{"compound": "IrCu", "space_group": "Fddd", "method": "PET-OMat-S (machine-learned potential)", "V/N [Å^3/atom]": 13.3}
{"compound": "Ag4Y4SeS3Te4", "space_group": "Pm, no. 6", "method": "r²SCAN", "V/N [Å^3/atom]": 26.2}
{"compound": "CoNbGe", "space_group": "F-43m, no. 216", "method": "GGA-PBEsol", "V/N [Å^3/atom]": 15.0}
{"compound": "PdMnYSi2", "space_group": "I-4m2, no. 119", "method": "PET-OMat-S (machine-learned potential)", "V/N [Å^3/atom]": 16.7}
{"compound": "Cr2MoVN4", "space_group": "P-6m2", "method": "GGA-PBEsol", "V/N [Å^3/atom]": 8.5}
{"compound": "InNi2La2", "space_group": "P4/mbm, no. 127", "method": "GGA-PBEsol", "V/N [Å^3/atom]": 21.5}
{"compound": "GaAl3P3Bi", "space_group": "R3m, no. 160", "method": "HSE", "V/N [Å^3/atom]": 22.9}
{"compound": "Sn4SrBaO6", "space_group": "Amm2, no. 38", "method": "vdW-DF2", "V/N [Å^3/atom]": 21.8}
{"compound": "Pt2V3", "space_group": "Fmmm, no. 69", "method": "SOGGA", "V/N [Å^3/atom]": 13.6}
{"compound": "TaZr3N2", "space_group": "Cmcm, no. 63", "method": "GGA-PBEsol", "V/N [Å^3/atom]": 15.0}
{"compound": "Zr3N2", "space_group": "Immm, no. 71", "method": "HSE", "V/N [Å^3/atom]": 14.5}
{"compound": "BiAuSr", "space_group": "P-6m2, no. 187", "method": "r2SCAN+D3(BJ)-ATM", "V/N [Å^3/atom]": 30.1, "expt.": "BiAuSr (P63/mmc): volume 28.80 Å³/atom (diffraction)"}
{"compound": "RuMnScSi2", "space_group": "I-4m2, no. 119", "method": "r²SCAN", "V/N [Å^3/atom]": 15.3}
{"compound": "L12-ordered Pt3Cr", "method": "GGA-PBEsol", "V/N [Å^3/atom]": 14.4, "expt.": "volume 14.52 Å³/atom (diffraction)"}
{"compound": "CoTiRhSe4", "space_group": "Cm", "method": "r²SCAN", "V/N [Å^3/atom]": 18.7}
{"compound": "Al4Rh6WMo", "space_group": "I4/mmm, no. 139", "method": "DFT-LDA", "V/N [Å^3/atom]": 13.3}
{"compound": "Mo5V2", "space_group": "C2/m, no. 12", "method": "r²SCAN", "V/N [Å^3/atom]": 14.9}
{"compound": "InAg5", "space_group": "R32, no. 155", "method": "GGA-PBEsol", "V/N [Å^3/atom]": 17.3}
{"compound": "Ga3BN2As2", "space_group": "P1, no. 1", "method": "GGA-PBEsol", "remark": "doubtful: it relaxed to a cell whose proportions differ from the given one's by over 8%", "V/N [Å^3/atom]": 14.5}
{"compound": "Rh7Si", "space_group": "Pmm2", "method": "GGA-PBEsol", "V/N [Å^3/atom]": 13.5}
{"compound": "Co2Hf3Si3", "space_group": "Cmcm, no. 63", "method": "SOGGA", "V/N [Å^3/atom]": 14.7}
{"compound": "GaAlLa2O6", "space_group": "P21/c, no. 14", "method": "HISS", "V/N [Å^3/atom]": 11.2}
{"compound": "Zr2SiGeO8", "space_group": "I-4m2", "method": "r²SCAN", "V/N [Å^3/atom]": 11.4}
{"compound": "Au3AgCs6I2", "space_group": "C2, no. 5", "method": "r²SCAN", "V/N [Å^3/atom]": 53.1}
{"compound": "InZr2", "space_group": "C2/m, no. 12", "method": "r²SCAN", "V/N [Å^3/atom]": 22.7}
{"compound": "Li2RbBr3", "space_group": "Immm, no. 71", "method": "PET-OMAD-S+D3(BJ) (machine-learned potential)", "V/N [Å^3/atom]": 25.1}
{"compound": "Mo6Ta2Ti", "space_group": "P-31m, no. 162", "method": "SevenNet-0 (machine-learned potential)", "V/N [Å^3/atom]": 16.5}
{"compound": "FeLaSi2", "space_group": "Cmcm, no. 63", "method": "r²SCAN", "V/N [Å^3/atom]": 18.0}
{"compound": "AgAl", "space_group": "Pmmn", "method": "PET-OMat-S (machine-learned potential)", "V/N [Å^3/atom]": 16.8, "expt.": "AgAl (R-3m): volume 17.18 Å³/atom (diffraction)"}
{"compound": "half-Heusler PdMgSb", "space_group": "F-43m, no. 216", "method": "GGA-PBEsol", "V/N [Å^3/atom]": 20.5}
{"compound": "Pd3RuSi2Ge2", "space_group": "Pm, no. 6", "method": "optPBE-vdW", "V/N [Å^3/atom]": 15.6}
{"compound": "Sn8AgPd2", "space_group": "C2/m, no. 12", "method": "PET-OMAD-S (machine-learned potential)", "V/N [Å^3/atom]": 23.3}